formula  space group  system  theory  remark  highest zone-center phonon frequency [cm⁻¹]  measured
cubic ordered Sn0.125Si0.875  P-43m, #215  -1% biaxial strain in the (001) plane  PET-OMAD-S (machine-learned potential)  without LO-TO splitting  484  -
1T-TaSe2  P-3m1  +2% biaxial strain in the (0001) plane  optB88-vdW  without LO-TO splitting  239  -
cubic ordered HgSe0.25Te0.75  P-43m, #215  -3.6% uniaxial strain along [111]  Stillinger-Weber (force field)  without LO-TO splitting  200  -
orthorhombic TiZr2O6  Immm, #71  at 3 GPa  rigid-ion Morse (force field)  without LO-TO splitting  873  -
zinc-blende GaAs  F-43m, #216  +6.75% shear strain between [110] and [001]  GFN1-xTB (tight binding)  without LO-TO splitting  226  unstrained GaAs (F-43m): highest zone-centre phonon = 268.2 cm⁻¹ (far-infrared ellipsometry)
defect chalcopyrite ZnGa2Se4  -  -  PBE  without LO-TO splitting  241  highest zone-centre phonon = 259 cm⁻¹ (room-temperature Raman)
monoclinic Ta3Te4  C2/m, #12  -  PET-OMat-S (machine-learned potential)  without LO-TO splitting  203  -
orthorhombic InAlPAs  Pmm2, #25  +1.5% shear strain between [100] and [001]  PBEsol  without LO-TO splitting  399  -
HfSnS4  P2/m  -  PBE+D3(BJ)  without LO-TO splitting  326  -
orthorhombic Al4PAs2Sb  Pmm2, #25  on the lattice of Ga4PAs2Sb  GFN1-xTB (tight binding)  without LO-TO splitting  353  -
BiSbTe3  -  2D sheet, +4.5% biaxial strain in its plane  PBEsol  without LO-TO splitting  151  -
rhombohedral Cd2Zn3S3Se2  R3m, #160  -  PET-MAD-S 1.6 (machine-learned potential)  without LO-TO splitting  339  -
CoPdNi2Ge4  Pm  -  PET-OMat-S (machine-learned potential)  without LO-TO splitting  272  -
monoclinic HfMoO4  P2_1/c, #14  -  SevenNet-0 (machine-learned potential)  without LO-TO splitting  691  -
Fe3Al  Fm-3m  -  PET-OMat-S (machine-learned potential)  without LO-TO splitting  353  -
SiGe  P3m1  -  PBEsol  without LO-TO splitting  478  Si0.5Ge0.5 (diamond-type random alloy, Fd-3m): highest zone-centre phonon = 490 cm⁻¹ (film, 300 K, Raman scattering)
rhombohedral ordered AlAs0.25Sb0.75  R3m, #160  +3% biaxial strain in the (0001) plane, other dimensions held  PET-OMat-S+D3(BJ) (machine-learned potential)  without LO-TO splitting  344  -
monoclinic Sn2SO5  C2/m, #12  -  PBEsol  without LO-TO splitting  1036  -
tetragonal SrC2  I4/mmm, #139  +1.5% uniaxial strain along [110]  PBEsol  without LO-TO splitting  1840  unstrained SrC2 (I4/mmm): highest zone-centre phonon = 1852 cm⁻¹ (Raman)
trigonal SnAsBr  P3m1, #156  -  rVV10  without LO-TO splitting  196  -
MgZnSn2O6  R3  -  MACE-MPA-0 (machine-learned potential)  without LO-TO splitting  596  -
Sn4Si3C  P3m1  -  GFN1-xTB (tight binding)  without LO-TO splitting  548  -
Li4AuCuSb2  R3m  +3% biaxial strain in the (0001) plane, other dimensions held  PBEsol  without LO-TO splitting  379  -
CsCl-type CaTl  -  -  LDA  without LO-TO splitting  139  -
trigonal GeSSe  P3m1, #156  -  MACE-MPA-0+D3(BJ) (machine-learned potential)  without LO-TO splitting  323  -
Cs2CdF2Cl2  P4/mmm  -  PET-MAD-S 1.6+D3(BJ) (machine-learned potential)  without LO-TO splitting  252  -
Al6C5  C2/m  -  SevenNet-0 (machine-learned potential)  without LO-TO splitting  756  -
In3GaSbP3  R3m  -0.5% biaxial strain in the (0001) plane  LDA  without LO-TO splitting  317  -
2H-TaS2  -  at 3 GPa  PBE+D3(BJ)  without LO-TO splitting  410  TaS2 (2H, P63/mmc) at ambient pressure: highest zone-centre phonon = 404 cm⁻¹ (single crystal, 300 K, Raman spectroscopy)
SnO  -  sheet, +1% biaxial strain in its plane  LDA  without LO-TO splitting  592  -
hexagonal AlPN2  P-6m2, #187  -  PBE+D3(BJ)  without LO-TO splitting  843  -
rhombohedral SrAl2SnO6  R32, #155  -  MACE-MPA-0 (machine-learned potential)  without LO-TO splitting  752  -